First-principles data

At the rev-vdW-DF2 level, Mo4SeTe7 in Pm (-1.5% biaxial strain in the (001) plane) (remark: doubtful) shows a conduction-band effective mass of 0.46 m0. At the GFN1-xTB (tight binding) level, 2H-WS2 shows a C13 of 15.21 GPa, a C33 of 82.01 GPa, a C44 of 12.43 GPa and a Poisson's ratio from the Hill-averaged bulk and shear moduli of 0.256. At the HSE06@PBE level, orthorhombic H in No. 65 shows a calculated VBM–CBM gap of 9.80 eV. Measurements on H2 (P63/mmc) find a band gap of 14.5 eV (vacuum-ultraviolet absorption). According to DFT (PBEsol), hexagonal zirconium nitride (ZrN) in No. 194 (+0.5% axial strain in the [0001] direction) has a cell length a of 3.166 Å, a unit cell dimension c of 5.677 Å, a density ρ of 7.093 g cm⁻³, an average nearest-neighbor distance ⟨dNN⟩ of 2.314 Å, a distance from nitrogen to the closest atom in its first coordination shell of 2.314 Å and a longest center-to-vertex distance in the N coordination polyhedron of 2.314 Å. Experiment gives unstrained ZrN (cubic, Fm-3m) a density of 7.35 g/cm³ (theoretical density). According to LAK, orthorhombic strontium hafnium ruthenium germanide (SrHfRu2Ge2) in No. 31 has a density of states N(E) averaged over approximately EF ± 0.4 eV of 0.542 states/eV per atom. At the PET-OMat-S (machine-learned potential) level, rhombohedral InGaPAs in No. 160 (+1% biaxial strain parallel to (0001)) shows a strain energy per atom of 2.078 meV atom⁻¹ and a mean in-plane normal stress in the tension-positive convention of 1.303 GPa. According to CHGNet 0.3.0 (machine-learned potential), orthorhombic HfTa3 intermetallic in No. 65 (+1.5% axial strain in the [001] direction) has a volume of 19.3 Å³/atom. According to DFT-LDA, trigonal Ge2Ga2Te5 in No. 164 (remark: doubtful: it includes the strain energy of another functional's geometry) has a formation energy per atom of -0.13 eV atom⁻¹.